In₄AlP₂Sb₃ (#44), +1% equibiaxial strain in (001); PBE0; computed minimum direct energy gap: 1.185 eV
SrMgS₂ (#166), [11-20] axis strained uniaxially by +1%; LAK; computed minimum direct energy gap: 4.181 eV
Al₄PAs₃ (#25); HSE06; computed minimum direct energy gap: 2.134 eV
In₅P₄As (#160), +2.25% shear, axes [0001] and [1-100]; HSE06; computed minimum direct energy gap: 1.034 eV
Cd₅S₄Se (#8), (010) biaxial strain, ε∥ = +3%, ε⊥ = 0; PBE0@PBE; computed minimum direct energy gap: 2.193 eV
Os4GeSi3 (R3), +3% biaxial strain in the (11-20) plane, other dimensions held; HSE06@PBE; computed minimum direct energy gap: 0.890 eV
Pb₂GaTaN₄ (#99); HSE06@PBE; computed minimum direct energy gap: 1.266 eV
Zn2SSe (R3m); HSE06@PBE; computed minimum direct energy gap: 2.598 eV
In₃GaTe₂Se₂ (#156), (0001) biaxial strain, ε∥ = -3.6%, ε⊥ = 0; PBE+D3; computed minimum direct energy gap: 0.145 eV
HfZrO4 (Cmmm), +3% biaxial strain in the (001) plane; PBE0@PBE; computed minimum direct energy gap: 6.162 eV
Li₄SiGeO₆ (#8), [001] axis strained uniaxially by -1.2%; HSE06@PBE; computed minimum direct energy gap: 6.461 eV
Ba2ZrTiO6 (P4/mmm); r2SCANh; computed minimum direct energy gap: 3.169 eV
PbCdS₂ (#156), cell parameters taken from PbCdSe₂; LDA; computed minimum direct energy gap: 1.359 eV
InAl₂P₂As (#44); r2SCAN+D3(BJ); computed minimum direct energy gap: 1.856 eV
Mg4SSe3 (R3m); HSE06; computed minimum direct energy gap: 3.547 eV
1T-SnS₂; PBE+D3(BJ); computed minimum direct energy gap: 1.736 eV; vs lab value: smallest direct gap 2.88 eV (CdI2 type (C6), direct transition, optical absorption)
CdZnTe₂ (#160); HSE06@PBE; computed minimum direct energy gap: 1.328 eV
4H-SiC, [0001] axis strained uniaxially by -3%; PBEsol; computed minimum direct energy gap: 3.222 eV; vs lab value: unstrained SiC (3C, F-43m): smallest direct gap 6.0 eV (298 K)
Li₃PS₄ (#121), [110] axis strained uniaxially by -1%; RPBE+D3; computed minimum direct energy gap: 2.899 eV
GaAlO₃ (#161); PBE; computed minimum direct energy gap: 4.074 eV; vs lab value: GaAlO3 (alloy, R-3c): band gap 6.45 eV (film, XPS energy-loss onset)
Mg6TeSeO12 (R-3); PBE; computed minimum direct energy gap: 3.094 eV
Zn₄GeSi₃P₈ (#81); r²SCAN; computed minimum direct energy gap: 1.524 eV
tetragonal CuI, [110] axis strained uniaxially by +2%; PBE0; computed minimum direct energy gap: 3.452 eV; vs lab value: unstrained CuI (F-43m): band gap 3.1 eV (approximate value)
Ga₄Se₃S (#156); r²SCAN; computed minimum direct energy gap: 1.342 eV
GaN (Fmm2); GW (G0W0@PBE); computed minimum direct energy gap: 2.767 eV; vs lab value: GaN (hexagonal, P63mc): band gap 3.4 eV
La4ZrSi2O12 (R-3); HSE06@PBE; computed minimum direct energy gap: 6.261 eV
cubic CsPbI₃, P = 0.5 GPa; r2SCAN+SOC; computed minimum direct energy gap: 0.179 eV
CuPt-ordered In₂PAs; PBEsol (remark: doubtful: the gap is so narrow that the bands may be crossed or inverted); computed minimum direct energy gap: 0.036 eV
1T-HfS2 (P-3m1), +1.5% biaxial strain in the (0001) plane; PBE+D3(BJ); computed minimum direct energy gap: 1.773 eV
CsRbAgSbCl₆ (#216); HSE06; computed minimum direct energy gap: 3.273 eV
zinc-blende AlP (#216); HSE06@PBE; computed minimum direct energy gap: 3.960 eV; vs lab value: smallest direct gap 3.6 eV (298 K, at zone centre)
InAlN2 (P3m1), +1% uniaxial strain along [0001]; PBE; computed minimum direct energy gap: 0.892 eV; vs lab value: Al0.5In0.5N (alloy, wurtzite, P63mc): optical gap 2.56 eV (film, sputtered on sapphire, degenerate n-type 10^20-10^21 cm-3, Burstein-Moss shifted)